DFT results

crystal & space group & system & method & result & experiment \\
\hline
Cd2MgZn3O6 & P1 & - & mBJ & electron effective mass m* 0.34 m₀ & - \\
cubic BaZrO3 & Pm-3m & Nb substituting for Zr, 25% Nb & PBE & calculated widest band gap in the vicinity of the Fermi level 2.833 eV; calculated HOMO-LUMO energy gap ΔE_HL 0.000 eV & undoped BaZrO3 (perovskite, Pm-3m): band gap 5.0 eV (powder, optical spectroscopy) \\
Ag2Na2Cl3Br & Pmm2 & neutral Na-on-Ag antisite (next to 6 Cl), under +2.4% of biaxial strain in the (001) plane (on the ordered crystal's own axes), 32-atom cell & PBE & mean outward displacement of first-shell atoms from the defect site 0.022 Å; maximum host-atom displacement 0.076 Å & - \\
In2GaAl2Sb5 & R3m & - & PET-MAD-S 1.6 (machine-learned potential) & second-order elastic constant C44 21.27 GPa & - \\
SnBiSbTe4 & C2/m & 2D sheet, N = 2 layers & PBE & E_vac − E_VBM 4.81 eV & - \\
TaNbO5 & P21/m & P(O) defect (next to 1 Nb and 1 Ta), 1 out of 20 & PBE & calculated widest band gap in the vicinity of the Fermi level 0.785 eV; calculated HOMO-LUMO energy gap ΔE_HL 0.785 eV & - \\
Ta5NbC3N3 & Imm2 & neutral Vac(N) defect (next to 5 Ta), 36 atoms per supercell & TPSS & mean density of states in a window of roughly ±0.4 eV centred on E_F 0.326 states/eV per atom & - \\
CuAgBr2 & P-4m2 & neutral Vac(Ag) defect, 32-atom supercell, referenced to the pure elements & PBEsol & E_f -0.37 eV & - \\
Au4Ag (10-11) surface & R-3m & film thickness 5.0 Å & PBE & mean density of states in a window of roughly ±0.2 eV centred on E_F 0.318 states/eV per atom & - \\
Hf2CSi (100) surface & Pmn21 & film thickness 4.8 Å & PBEsol & mean density of states in a window of roughly ±0.2 eV centred on E_F 0.770 states/eV per atom & - \\
anatase HfO2 & I41/amd & (110) surface, 4.2 Å film & PBE & electron affinity 2.59 eV & HfO2 (phase not stated): electron affinity 2.7 eV \\
LuTiSi & P4/nmm & neutral Si(Ti) defect, 24 atoms per supercell & r²SCAN & mean outward displacement of first-shell atoms from the defect site -0.044 Å; maximum host-atom displacement 0.174 Å & - \\